First-principles data

Q: What does HSE06 give for Be2 Hg1 S3 (space group Cmc21)?
A: The volume is 17.3 Å³/atom.

Task: estimate the a calculation of effective masses (r2SCAN on HSE06's structure, without spin-orbit coupling) result for Ga1 In1 O4 Zn1 (space group P2/m).
Answer: mean hole mass in r2SCAN 2.30 mₑ, density-of-states mass of the electrons 0.23 mₑ, electron mass in the lightest direction 0.24 mₑ, electron mass in the heaviest direction 0.24 mₑ, electrons' distance to the next band at their edge 3.18 eV and density-of-states mass of the holes 4.26 mₑ
Measurements on Ga1 In1 O4 Zn1 (amorphous) find an electron mass of 0.34 m_e.

Task: estimate the HSE06 result for α-LiMgN (space group F-43m).
Answer: formation energy -0.67 eV/atom

Task: estimate the r2SCAN result for B1 Nb1 (space group Fm-3m).
Answer: volume 12.2 Å³/atom
When B1 Nb1 (Cmcm) is measured, the volume is 11.39 Å³/atom (diffraction).